Calculated properties

monoclinic Rb2Fe2O5 in C2/m, #12 | r2SCAN+U | calculated E_gap 1.04 eV
triclinic V3O4 in P-1, #2 | r2SCAN+U | mass per unit volume 4.92 g/cm3 | energy above the convex hull of competing phases 22 meV per atom | N(EF) 0.05 per eV per atom
triclinic Li2TiSiO5 in P1, #1 | DFT-r2SCAN | volume 10.0 Å³/atom
half-Heusler CaAuBi | DFT-PBE | mass per unit volume 8.75 g/cm3 | energy above the convex hull of competing phases -102 meV per atom | atomisation energy per atom 3.23 eV atom⁻¹ | N(EF) 0.13 per eV per atom
cubic Fe2CoIr in Fm-3m, #225 | r2SCAN+rVV10 | largest atomic magnetic moment 3.25 μ_B | spontaneous magnetization 2.14 T | absolute spin polarisation at the Fermi level 59 % | energy advantage of parallel spin alignment over the best alternative arrangement 137 meV per magnetic atom
tetragonal Na3Fe4O8 in P-4, #81 | r2SCAN+U | volume 13.6 Å³/atom
cubic NaAg2 in Fd-3m, #227 | DFT-PBE | net magnetic moment μ 0.00 μ_B/atom
Cs2GeIF5 in P-6 | DFT-r2SCAN | volume 27.8 Å³/atom
cubic Li2NiCuH6 in Fm-3m, #225 | DFT-r2SCAN | mass per unit volume 3.34 g/cm3 | atomisation energy per atom 2.78 eV atom⁻¹ | N(EF) 0.14 per eV per atom
rhombohedral LaSb5O12 in R-3m, #166 | DFT-r2SCAN | E_f -1.88 eV atom⁻¹
CoV2O5 in C2/c | r2SCAN+U | calculated Eg^dir 1.09 eV
trigonal AgScTi2Te6 in P-31m, #162 | PBEsol, quasi-harmonic to first order | mean linear thermal expansivity at 300 K calculated with the PBEsol functional 16.8 ppm/K | Grüneisen γ (PBEsol, 300 K) 1.43 | a-axis thermal expansion coefficient at 300 K (PBEsol) 15.5 ppm/K | CTE along b at 300 K (PBEsol) 15.5 ppm/K | CTE ∥ c at 300 K (PBEsol) 19.6 ppm/K
K2Cu2GeS4 in C222 | DFT-HSE06 | calculated Eg^dir 2.23 eV | mass per unit volume 3.43 g/cm3 | energy above the convex hull of competing phases 46 meV per atom
tetragonal HfSiS in P4/nmm, #129 | DFT-PBE | volume 16.8 Å³/atom; vs measured: volume = 16.52 Å³/atom (diffraction)
monoclinic La2O2NF in C2/m, #12 | DFT-r2SCAN | largest atomic magnetic moment 0.23 μ_B | spontaneous magnetization 0.00 T | energy advantage of parallel spin alignment over the best alternative arrangement -51 meV per magnetic atom
KHCl2 in P63/mmc | rev-vdW-DF2 | mass per unit volume 1.57 g/cm3 | energy above the convex hull of competing phases 126 meV per atom